| Formula | Space group | Case | experiment | Theory | Remark | Result |
|---|---|---|---|---|---|---|
| tungsten trifluoride | C2/m | - | - | rVV10 | without LO-TO splitting | top optical phonon 566 cm-1 |
| ScSbSeTe₂ | C2/m | - | - | r2SCAN+D3(BJ) | - | density 5.537 g/cm³; mean distance to the nearest neighbour 2.763 Å; lattice constant a 20.17 Å; lattice constant b 4.044 Å; lattice constant c 7.399 Å; β of the conventional cell 95.28 ° |
| β-beryllium oxide | - | -0.5% [001] uniaxial strain | unstrained BeO (P42/mnm): volume 6.97 Å³/atom (diffraction) | DFT-PBEsol | - | volume 7 Å³/atom |
| Sr2Au3Ge | R-3m | - | - | HSEsol | - | volume 22 Å³/atom |
| BaCaSnF₈ | Cm | - | - | PET-MAD-S 1.6 (machine-learned potential) | - | energy of formation -3.6 eV/atom |
| TiTaW₄ | Cmmm | - | - | DFT-PBEsol | - | energy of formation -0.1 eV/atom |
| L21 TaCo₂Ga | - | - | - | WC | - | density of states within about 0.2 eV of the Fermi level 0.368 states/eV per atom; mean Fermi velocity 3.127 10⁵ m/s; spin polarisation near the Fermi level 27.46 %; largest spin moment on one atom 1.000 μB |
| lithium boron nitride | P4₂/mnm | P = 5 GPa | - | DFT (LDA) | - | lowest optical phonon at the zone centre (negative if imaginary) 96.64 cm⁻¹ |
| RbGaCl₃ | C2/m | - | - | r2SCAN+D3(BJ)-ATM | doubtful: it includes the strain energy of another functional's geometry | energy of formation -1.8 eV/atom |
| Ge₂C₃ | C2/m | lattice fixed to that of Si₂C₃ | - | evGW0@r2SCAN | - | theoretical band gap 1.0 eV |
| CdZn₃SeTe₃ | R3m | - | - | WC | - | theoretical band gap 0.9 eV |
| NbAu₂Ag | P4/mmm | - | - | DFT-r2SCAN | - | energy of formation -0.1 eV/atom |
| Zr₅In | Cmmm | - | - | r2SCAN+SOC | - | volume 23 Å³/atom |
| Hg5S2SeTe2 | R3m | - | - | DFT-PBEsol | without LO-TO splitting | top optical phonon 258 cm-1 |
| Ca₂SnSe₂S | Imm2 | (001) plane strained biaxially by +1.5% | - | DFT-PBEsol | - | volume 25 Å³/atom |
| RbBrF₂ | R3̄m | (0001) plane strained biaxially by -0.75% | - | r2SCAN+D3(BJ) | without LO-TO splitting | top optical phonon 460 cm-1 |